DFT results

According to PBE+D3, Eu2O2(SO4) (space group C2/c) has a volume per atom of 12.5 Å³/atom. In the lab, it shows a volume of 12.36 Å³/atom (diffraction).
At the vdW-DF2 level, Nd10OSe14 (space group I41/acd) shows a formation energy per atom of -2.04 eV atom⁻¹.
According to vdW-DF2, anatase (TiO2) has a volume per atom of 12.1 Å³/atom. Measurements on TiO2 (I41/amd) find a volume of 11.37 Å³/atom (298 K, diffraction).
According to revPBE, Heusler Rh2CuSn (space group Fm-3m) has an a-axis lattice constant of 6.249 angstrom. When it is measured, a = 6.146 Å (L21 Heusler, powder, 298 K).
According to MS2, FeSb2O4 (space group P42/mbc) (remark: without LO-TO splitting) has a maximum zone-center phonon frequency (no LO-TO splitting) of 655 cm^-1. Experiment gives it a highest zone-centre phonon of 709 cm⁻¹ (polarised Raman).
At the evGW0 level, beta-NaFeO2-type GaLiSe2 (at the r²SCAN equilibrium geometry) shows a calculated band gap of 3.97 eV. In the lab, GaLiSe2 (Pna21) shows a band gap of 3.65 eV (single crystal, 298 K).
At the PBE0 level, monazite-type EuPO4 shows a bulk modulus of 123 GPa. When it is measured, the bulk modulus is 127 GPa (polycrystal).
At the LAK level, GaBa2Se4 (space group P21/c) shows an a-axis lattice constant of 13.446 angstrom, a lattice parameter b of 6.549 angstrom, a length of lattice vector c of 21.311 angstrom and a lattice parameter β of 104.78 degrees. Measurements on it find a = 13.239, b = 6.431, c = 20.643 Å (single crystal, single-crystal X-ray diffraction, on the paper's own axes).